[revPBE] C2Ge5Si5 (P3m1): calculated band gap = 0.00 eV
[DFT-PBEsol] FeNiHf2O6 (R3, rhombohedral), +4.5% biaxial strain in the (0001) plane: lattice constant a = 5.544 Å, lattice constant c = 13.18 Å, density = 8.057 g/cm³, mean distance to the nearest neighbour = 2.087 Å, shortest distance from Ni to its first shell of neighbours = 2.159 Å, longest distance from Ni to its first shell of neighbours = 2.166 Å
[DFT (LDA)] ZnHgTe2 (P3m1, trigonal): volume = 30.5 Å³ per atom
[optB88-vdW] ZnSnSb2 (I-42d), at 4 GPa: volume = 30.3 Å³ per atom
[DFT-PBEsol] NaAgSc2S4 (C2/m, monoclinic), at 1 GPa (remark: doubtful): electron effective mass = 0.64 electron masses
[DFT-PBEsol] Zr3VO8 (Pm-3m, cubic), at 8 GPa: volume = 10.0 Å³ per atom
[DFT-PBEsol] Ga2AlAs3 (Imm2), -1% biaxial strain in the (001) plane: hole mass (harmonic mean over directions) = 0.132 m_e, energy relative to the unstrained cell = 1.730 meV/atom, mean in-plane stress, positive in tension = -1.162 GPa
[PET-OMat-S+D3(BJ) (machine-learned potential)] tetradymite-type Sb2SeTe2 (R-3m, rhombohedral) (remark: without LO-TO splitting): highest zone-center phonon = 180 cm⁻¹; vs measured: highest zone-centre phonon 168 cm⁻¹ (rhombohedral tetradymite-type, 300 K, polarised micro-Raman)